DFT results

| Crystal | Symmetry | System | Method | Remark | Highest phonon wavenumber at q = 0 (without LO–TO splitting) [cm⁻¹] | lab value |
|---|---|---|---|---|---|---|
| Sr2Ni2Ru2Si3Ge | C2 | - | r2SCAN | without LO-TO splitting | 416 | - |
| CuIn | P6_3/mmc, No. 194 | - | MACE-MPA-0 (machine-learned potential) | without LO-TO splitting | 206 | - |
| KBSiS4 | I-4, No. 82 | - | r2SCAN | without LO-TO splitting | 586 | - |
| TlWOBr4 | C2/m, No. 12 | (100)-plane biaxial strain: -0.8% | rVV10 | without LO-TO splitting | 528 | - |
| IrNiCo2Zr2 | C2/m, No. 12 | - | r2SCAN | without LO-TO splitting | 310 | - |
| FeGa2Zr6N3 | C2/m, No. 12 | - | MACE-MPA-0 (machine-learned potential) | without LO-TO splitting | 379 | - |
| monoclinic Ag2CO3 | - | at a pressure of 5 GPa | CAM-B3LYP | without LO-TO splitting | 1602 | - |
| BaSe2S | P-42_1m, No. 113 | uniaxial strain ∥ [100]: -3%, transverse dimensions constant | PET-OMat-S (machine-learned potential) | without LO-TO splitting | 353 | - |
| AlNi2Lu2 | Immm, No. 71 | - | PBEsol | without LO-TO splitting | 329 | - |
| ZrCaO3 | R-3c, No. 167 | in the SrZrO3 lattice | r2SCAN | without LO-TO splitting | 736 | - |
| Cu3Mo | Pmmn, No. 59 | in the MoNi3 lattice | r2SCAN | without LO-TO splitting | 311 | - |
| SiBiTe3 | P-31m, No. 162 | - | r2SCAN+D3(BJ) | without LO-TO splitting | 497 | - |
| FeB | Cmcm, No. 63 | [100], [001] shear strain component = +4.5% | HSE06 | doubtful: the cells may be in different spin or electronic states, so their differences needn't come from the stated change; without LO-TO splitting | 902 | - |
| ThNa2Sb2 | P-3m1, No. 164 | - | PET-OMat-S (machine-learned potential) | without LO-TO splitting | 171 | - |
| FeB-type HfSi | - | (100)-plane biaxial strain: +0.5% | r2SCAN | without LO-TO splitting | 403 | - |
| SnHgCu2S2Se2 | C2, No. 5 | - | SevenNet-l3i5 (machine-learned potential) | without LO-TO splitting | 294 | - |
| AgLiAsCl6 | C2, No. 5 | - | r2SCAN | without LO-TO splitting | 341 | - |
| Pb2TeI2 | R-3m, No. 166 | - | optB88-vdW | without LO-TO splitting | 111 | - |
| CuIrHf | Cmcm, No. 63 | - | PBEsol | without LO-TO splitting | 240 | - |
| NbAs | I41md | +3.6% shear strain between [100] and [001] | PET-MAD-S 1.6 (machine-learned potential) | without LO-TO splitting | 275 | unstrained NbAs (non-centrosymmetric body-centred tetragonal (NbAs type), I41md): highest zone-centre phonon 268.2 cm⁻¹ (single crystal, 300 K, polarized micro-Raman) |
| VLiTe2 | P6_3/mmc, No. 194 | (0001)-plane biaxial strain: +1% | LDA | without LO-TO splitting | 341 | - |
| ordered Mg0.5Cd0.25Zn0.25Te | P-4m2, No. 115 | - | r2SCAN | without LO-TO splitting | 291 | - |
| Fe3WSi2 | P4/mmm, No. 123 | - | SevenNet-0 (machine-learned potential) | doubtful: it relaxed to a cell whose proportions differ from the given one's by over 8%; without LO-TO splitting | 368 | - |
| HgTe | P4_2/mnm, No. 136 | - | PBEsol+D3(BJ) | without LO-TO splitting | 152 | HgTe (zinc blende, F-43m): highest zone-centre phonon 116 cm⁻¹ (film, 1.5 K, resonant Raman scattering) |